{"formula": "monoclinic CaCdZn2", "sg": "P2_1/m", "xc": "PBEsol", "density of states within about 0.4 eV of the Fermi level [states/eV per atom]": 0.521}
{"formula": "trigonal CsKNaP(10-10) surface", "sg": "P-3m1", "case": "thickness t = 13.5 Å", "xc": "PBEsol", "surface energy [J/m²]": 0.41}
{"formula": "HfZrTa2Se8", "sg": "Cm", "case": "Nb substituting for Ta (site 2 of 2), 1 in 4", "xc": "r2SCAN+rVV10", "lattice constant a [Å]": 25.64, "lattice constant b [Å]": 3.611, "lattice constant c [Å]": 6.290, "mean distance from the doped site to its 6 nearest neighbours [Å]": 2.622, "change in volume per atom [%]": 0.014}
{"formula": "hexagonal ordered GaTe0.5Se0.5", "sg": "P6_3mc", "case": "substitutional Sb impurity at the Te site, +0.8% (0001) epitaxial strain, dopant fraction 1/8", "xc": "rev-vdW-DF2", "lattice constant a [Å]": 3.987, "mean distance from the doped site to its 3 nearest neighbours [Å]": 2.636, "change in volume per atom [%]": -0.648}
{"formula": "cubic Mn3Co(110) surface", "sg": "Fm-3m", "case": "thickness t = 7.9 Å", "xc": "r2SCAN+rVV10", "net moment [μB per atom]": 3.33}
{"formula": "HfTiAg2", "sg": "Cmm2", "xc": "HSE06", "theoretical band gap [eV]": 0.00}
{"formula": "orthorhombic HfIrSn", "sg": "Pnma", "xc": "LDA", "density of states within about 0.4 eV of the Fermi level [states/eV per atom]": 0.475}
{"formula": "hexagonal LiSrP(11-20) surface", "sg": "P-6m2", "case": "thickness t = 6.4 Å", "xc": "PBEsol", "electron affinity [eV]": 3.06}
{"formula": "monoclinic lead hafnium oxide(010) surface", "sg": "P2_1/m", "case": "thickness t = 10.3 Å", "measured": "bulk PbHfO3 (perovskite, Pbam): band gap 3.4 eV (optical measurement)", "xc": "HSEsol", "theoretical smallest direct gap [eV]": 3.731}
{"formula": "orthorhombic Ga2AlN3(110) surface", "sg": "C222_1", "case": "thickness t = 4.2 Å", "xc": "MACE-MPA-0+D3(BJ) (machine-learned potential)", "surface energy [J/m²]": 3.11}
{"formula": "hexagonal BaAuSb", "sg": "P6_3/mmc", "case": "neutral Au-on-Sb antisite, relative to the pure elements, supercell of 24 atoms", "xc": "PET-MAD-S 1.6 (machine-learned potential)", "defect formation energy [eV]": 1.18}
{"formula": "Zr3C2", "sg": "R-3m", "case": "(11-20) surface, 6.6 Å film", "xc": "HSE06", "theoretical band gap [eV]": 0.00}
{"formula": "Zr4PtGa", "sg": "I422", "case": "(100) surface, 13.3 Å film", "xc": "HSE06", "remark": "doubtful: it includes the strain energy of another functional's geometry", "surface energy [J/m²]": 1.96}
{"formula": "trigonal CrV2MoN4(11-20) surface", "sg": "P3m1", "case": "thickness t = 5.5 Å", "xc": "PBEsol", "work function [eV]": 4.07}
{"formula": "tetragonal Sr2AuIn7", "sg": "P4mm", "case": "neutral interstitial N atom, relative to the pure elements, supercell of 30 atoms", "xc": "r²SCAN", "defect formation energy [eV]": 0.68}
{"formula": "monoclinic YSc5AlN7", "sg": "Cm", "case": "substitutional C impurity at the N site (site 2 of 7), sublattice concentration 1/14", "xc": "r²SCAN", "net spin moment of the cell [μB]": 1, "largest spin moment on one atom [μB]": 0.465}